Yb2SiO4 in Fddd, No. 70
functional: r2SCAN
E_form: -3.21 eV atom⁻¹

Zn3Ga2Te6 in C2, No. 5
functional: r2SCAN
crystallographic density Dx: 5.55 g/cm³
decomposition energy (negative if stable): 12 meV per atom
energy of cohesion: 2.65 eV atom⁻¹

V7O8 in I-42m
functional: r2SCAN+U
E_form: -2.24 eV atom⁻¹

Lu3ScPt5 in P-62m, No. 189
functional: PBE
cell volume per atom: 19.5 Å³/atom

CoSeO3·H2O in P-1, No. 2, double counting: following, kelvin: 1200
functional: PBEsol+DMFT at 1200 K, paramagnetic
maximum single-axis long-lived local moment of the paramagnetic phase from DMFT: 2.9 μ_B
largest equal-time local moment along one axis in DMFT: 2.91 μ_B

LiSbS2 in R-3m, No. 166
functional: GW (G0W0 from r2SCAN)
calculated bandgap energy: 1.58 eV

Eu3SeF4 in R-3m, No. 166
functional: PBE
site magnetic moment (max.): 6.73 μ_B
spontaneous magnetization: 1.54 T
magnitude of the spin polarization at the Fermi level: 99 %
FM stabilisation energy against the most favourable competing order: 1 meV per magnetic atom

Mn2Rh2B in P4/mmm, No. 123
functional: r2SCAN
site magnetic moment (max.): 3.34 μ_B
spontaneous magnetization: 0.00 T
magnitude of the spin polarization at the Fermi level: 0.0 %
FM stabilisation energy against the most favourable competing order: -24 meV per magnetic atom

Mn2O3 in C2/c, double counting: following, kelvin: 600
functional: PBEsol+DMFT at 600 K
share of the density of states projected onto magnetic ions at the poorer edge of that gap: 66 %

TiPtGa in P63/mmc, No. 194, spin-unpolarized
functional: r2SCAN
cell volume per atom: 15.2 Å³/atom

MnBr2 in R-3m, No. 166
functional: r2SCAN+U+rVV10
site magnetic moment (max.): 4.57 μ_B
spontaneous magnetization: 0.00 T
FM stabilisation energy against the most favourable competing order: -1 meV per magnetic atom
expt.: MnBr2 (CdI2 type, P-3m1): ordered moment = 5 μB (for Mn)

Ag2MnSnSe4 in Pmn21, No. 31
functional: r2SCAN+rVV10
crystallographic density Dx: 5.52 g/cm³
decomposition energy (negative if stable): 22 meV per atom
energy of cohesion: 3.43 eV atom⁻¹

MgCd2WO6 in I4/m
functional: HSEsol
net magnetic moment μ: 0.00 μB/atom

TaS2Cl2 in C2/m, No. 12
functional: r2SCAN+rVV10
net magnetic moment μ: 0.00 μB/atom

Li2CdGeSe4 in Pmn21, No. 31
functional: HSEsol
calculated bandgap energy: 2.47 eV
expt.: Li2CdGeSe4 (Pna21): band gap = 2.5 eV (powder, diffuse reflectance)

NaMgN in P4/nmm, No. 129
functional: r2SCANh
cell volume per atom: 13.4 Å³/atom

Li4Eu3Sb4 in Immm, No. 71
functional: r2SCAN
bulk modulus: 39 GPa

Li4La3Sn4 in Immm, No. 71
functional: r2SCAN
bulk modulus: 49 GPa

Ni3Be4B3 in P63mc, No. 186
functional: PBE
rigidity modulus: 118 GPa
tensile modulus: 294 GPa

HfOCl in Pmmn, No. 59
functional: r2SCAN+rVV10
cell volume per atom: 18.1 Å³/atom

Be3BN3 in R3c
functional: r2SCAN
cell volume per atom: 7.7 Å³/atom

Tl3NiCl5 in Cmcm, No. 63
functional: r2SCAN+U
cell volume per atom: 26.7 Å³/atom

CuTe2Br in P21/c, No. 14
functional: HSE06
calculated minimum vertical gap between the valence and conduction bands: 1.58 eV
calculated band gap including spin-orbit coupling: 1.26 eV
expt.: optical gap = 1.2 eV (single crystal, 298 K, spectral reflectance)

VTcF6 in R-3, No. 148
functional: r2SCAN+U+rVV10
site magnetic moment (max.): 2.09 μ_B
spontaneous magnetization: 0.00 T
FM stabilisation energy against the most favourable competing order: -102 meV per magnetic atom

La4ReI5 in C2/m
functional: r2SCAN
crystallographic density Dx: 5.64 g/cm³
decomposition energy (negative if stable): 15 meV per atom
energy of cohesion: 4.23 eV atom⁻¹
density of states at the Fermi level: 0.49 per eV per atom

SrAlON in I212121, No. 24
functional: r2SCAN+rVV10
crystallographic density Dx: 4.34 g/cm³
energy of cohesion: 5.51 eV atom⁻¹

tetragonal AgI in P4/nmm, No. 129
functional: r2SCAN+D4
calculated smallest direct bandgap minus fundamental bandgap of an isolated layer: 0.00 eV
single-layer E_vac − E_VBM (E_vac − EF for a metal): 5.96 eV
vacuum level difference across the freestanding monolayer: 0.00 eV
calculated ΔEg (free-standing 1L − bulk): 0.71 eV
net sheet magnetisation of a free-standing layer: 0 μB per nm²

HfZrB8 in Amm2
functional: r2SCAN
crystallographic density Dx: 6.75 g/cm³
energy of cohesion: 6.66 eV atom⁻¹
density of states at the Fermi level: 0.039 per eV per atom

SiO(SO4) in I212121
functional: r2SCAN
net magnetic moment μ: 0.00 μB/atom

Al2Te3 in Cc, No. 9, gap: HSE06, wavelength: 589, thickness: 500
functional: r2SCAN+rVV10 with independent particles and HSE06's gap, at 589 nm
n at 589 nm (for ħω < direct Eg): 3.01
birefringence Δn at 589 nm for a photon energy below the direct gap: 0.080

LiAuGa in Fmmm, No. 69
functional: r2SCAN
net magnetic moment μ: 0.00 μB/atom

hexagonal GeSb2Te4
functional: r2SCAN+rVV10
crystallographic density Dx: 6.33 g/cm³
decomposition energy (negative if stable): 2 meV per atom
energy of cohesion: 2.91 eV atom⁻¹
expt.: density = 6.467 g/cm³ (stable, layered, calculated from lattice parameters)